DFT results

With hybrid DFT (HSE06), we obtain for AuBNb [P-62m, No. 189] (at the lattice parameters of NbNiB) a N(E) within ~0.2 eV of E_F of 0.308 states/eV per atom.
Experiment gives ScAlO3 (Pnma) a volume of 9.30 Å³/atom (diffraction). Calculations on scandium orthoaluminate [R-3, No. 148] with DFT-LDA yield a volume of 9.7 Å3/atom.
Measurements on unstrained Se (P3121) find a volume of 27.26 Å³/atom (diffraction). Calculations on trigonal elemental selenium [P3₁21, No. 152] ((10-10)-plane biaxial strain: -0.75%) with r²SCAN+D4 yield a volume of 27.5 Å3/atom.
Calculations on ordered AlP₀.₈As₀.₂ [I-4m2, No. 119] with PET-OMAD-S+D3(BJ) (machine-learned potential) yield a bulk elastic modulus of 84 GPa.
Calculations on AuRuZnZr [Pmmm, No. 47] (at the lattice parameters of ZrRuRhZn) with WC yield a calculated band gap of 0.00 eV.
Calculations on Si₂V₃ [P4/mbm, No. 127] with DFT (r2SCAN) yield an E_form of -0.54 eV atom⁻¹.
Calculations on wurtzite magnesium telluride ((0001) plane strained biaxially by +3%, remaining dimensions unchanged) with PBEsol+D3(BJ) yield a strain energy of 15.22 meV per atom and a mean in-plane stress σ_∥ (positive = tensile) of 2.401 GPa.
Calculations on ordered Cs₁.₅Rb₀.₅Se [P-4m2, No. 115] with DFT (r2SCAN) yield a lowest ω_opt(Γ) (< 0 if imaginary) of 38.49 cm^-1, a mean high-frequency relative permittivity of 3.257, an isotropically averaged refractive index n(λ → ∞) of 1.805 and a refractive index difference n_e − n_o of 0.001.
Calculations on ScZrV2Bi2 [I4mm] with hybrid DFT (HSE06) yield a lowest ω_opt(Γ) (< 0 if imaginary) of 68.30 cm^-1.
With rVV10, we obtain for Al₂Ge₄O₁₁ [P-1, No. 2] a volume of 14.0 Å3/atom.
Calculations on Ba2SeS2 [Cmc21] with DFT (r2SCAN) yield a static dielectric constant ε_0 of 17.8.
With WC, we obtain for CdHg2ZnTe4 [R3m] a volume of 33.2 Å3/atom.
With DFT-LDA, we obtain for CaMg₃ [Fm-3m, No. 225] a volume of 24.3 Å3/atom.
With r²SCAN+rVV10, we obtain for MoN2F4 [P-1] (-1.6% uniaxial strain along [100]) a volume of 15.6 Å3/atom.
Calculations on Hf₂S₃Te₃Zr [P3m1, No. 156] with r²SCAN+rVV10 yield a N(E) within ~0.2 eV of E_F of 0.213 states/eV per atom, a shear modulus (VRH average) of 21.41 GPa, an aggregate Young's modulus Y (VRH) of 52.33 GPa, an elastic stiffness c11 of 102.8 GPa, an elastic stiffness c12 of 20.13 GPa and an elastic stiffness c13 of 10.20 GPa.
With r²SCAN+rVV10, we obtain for B₂VW [Amm2, No. 38] (under 10 GPa pressure) a N(E) within ~0.2 eV of E_F of 0.402 states/eV per atom and a Fermi velocity averaged over the Fermi surface of 5.152 10⁵ m/s.
Calculations on CoIr₂V₃ [C2/m, No. 12] with HSE12s yield a calculated band gap of 0.00 eV.
With r²SCAN+rVV10, we obtain for TaHfW3 [I4mm] (on the lattice of TaNbW3) a N(E) within ~0.2 eV of E_F of 0.783 states/eV per atom.
Calculations on IrCuGa4 [P4/mmm] with DFT (PBEsol) yield an E_form of -0.23 eV atom⁻¹.
When Al2GaN3 (alloy, P63mc) is measured, the band gap is 4.87 eV (film, optical transmittance and reflectance). With revM06, we obtain for Al₂GaN₃ [Imm2, No. 44] (under 6 GPa pressure) a calculated band gap of 6.35 eV.
With SevenNet-0 (machine-learned potential), we obtain for InB4N5 [Imm2] a shear modulus (VRH average) of 148.3 GPa, an aggregate Young's modulus Y (VRH) of 383.3 GPa, a Poisson's ratio ν_H in the Hill approximation of 0.292, a longitudinal wave velocity of the polycrystalline aggregate of 9.937 km/s, a S-wave velocity of the polycrystalline material of 5.386 km/s and a θ_D from elastic constants of 917.9 K.
With QSGW, we obtain for BiGaO₆Zn₂ [R3, No. 146] a calculated minimum direct band gap of 2.797 eV.
With HISS, we obtain for InNSn₃ [Pm-3m, No. 221] a volume of 21.8 Å3/atom.
Calculations on AlAs₃In₃Sb [Pmm2, No. 25] (under 2 GPa pressure) with BEEF-vdW (remark: without LO-TO splitting) yield a highest optical phonon frequency at Γ of 332 cm^-1.
With hybrid DFT (HSE06), we obtain for CCsFO₃Pb [P-6m2, No. 187] ((0001)-plane biaxial strain: +1.5%) (remark: doubtful) a lowest ω_opt(Γ) (< 0 if imaginary) of -93.64 cm^-1.
With hybrid DFT (HSE06), we obtain for AlCd₄InSi₂Sr₂ [C2, No. 5] (under 0.5 GPa pressure) a N(E) within ~0.2 eV of E_F of 0.189 states/eV per atom.
With DFT (r2SCAN), we obtain for Ca₂CuPd₃ [R-3m, No. 166] (at the lattice parameters of Ca₂Pd₃Ag) an electrical resistivity at 300 K of 11.8 μΩ-cm.
Calculations on FeMo5Ge2 [P-4m2] with hybrid DFT (HSE06) yield an E_form of -0.04 eV atom⁻¹.
With DFT (r2SCAN), we obtain for LiBa2AgAs2 [P-6m2] an E_form of -1.07 eV atom⁻¹.
With hybrid DFT (HSE06), we obtain for V4Mo [R-3m] (at 12 GPa) (remark: doubtful: the k-mesh, or the interpolation on it, may be too coarse) a lowest ω_opt(Γ) (< 0 if imaginary) of 212.0 cm^-1.
With B1WC, we obtain for BiBr₆Li₂Na [R-3, No. 148] a volume of 29.0 Å3/atom.
With HISS, we obtain for Hg₃MgTe₅Zn [R3m, No. 160] a calculated minimum direct band gap of 0.862 eV.